First-principles data

Ga2B3As3Sb2 (No. 44) | DFT-r2SCAN | formation energy from the elements: 0.06 eV/atom
Sc3Bi2S (C2/m) | SCAN | electronic density of states near the Fermi level (within about 0.4 eV): 0.434 states/eV per atom
In2AlP3 (No. 20) | DFT-PBEsol | formation energy from the elements: -0.33 eV/atom
Rb2Pb2S3 (No. 12) | DFT-HSE06 | average volume per atom: 34.9 Å3/atom
MgCd3S2Se2 (No. 160), (0001) biaxial strain, ε = -1% | DFT-PBEsol (remark: without LO-TO splitting) | highest-frequency Γ mode without LO–TO splitting: 305 cm⁻¹
AgAuI2 (No. 12) | B1WC | calculated bandgap energy: 3.14 eV
GeSi3 (P-4m2), at 0.5 GPa | GLLB-SC | calculated bandgap energy: 0.65 eV
VRuSi (No. 194) | vdW-DF-cx (remark: doubtful: it includes the strain energy of another functional's geometry) | formation energy from the elements: -0.50 eV/atom
rutile RuO2, uniaxially strained by +1% along [100] | GFN1-xTB (tight binding) | strain energy per atom: 0.464 meV per atom | σ_uniaxial (tensile > 0): 1.269 GPa
InAlGa2As4 (No. 38) | DFT-PBEsol | formation energy from the elements: -0.29 eV/atom
SrNb2O6 (No. 12) | DFT-r2SCAN | calculated bandgap energy: 4.12 eV [lab value: SrNb2O6 (P21/c): band gap 4.18 eV (powder, UV-vis diffuse reflectance absorption edge)]
Ta4AlW5 (No. 123), (001) biaxial strain, ε = -0.5% | SevenNet-0 (machine-learned potential) | wavenumber of the lowest-lying optical phonon at the Brillouin zone centre (negative if imaginary): 41.01 cm⁻¹
BeZn5Te6 (No. 156) | DFT (LDA) (remark: doubtful: it includes the strain energy of another functional's geometry) | formation energy from the elements: -0.36 eV/atom
TaPt2SSe5 (No. 156), P = 1 GPa | HISS+SOC | electronic density of states near the Fermi level (within about 0.2 eV): 0.197 states/eV per atom
C15 NbCr2, uniaxially strained by -1.6% along [001] | PET-OMat-S (machine-learned potential) | strain energy per atom: 1.901 meV per atom | σ_uniaxial (tensile > 0): -2.648 GPa
Hg3S2Se (No. 157) | DFT-r2SCAN (remark: without LO-TO splitting) | highest-frequency Γ mode without LO–TO splitting: 267 cm⁻¹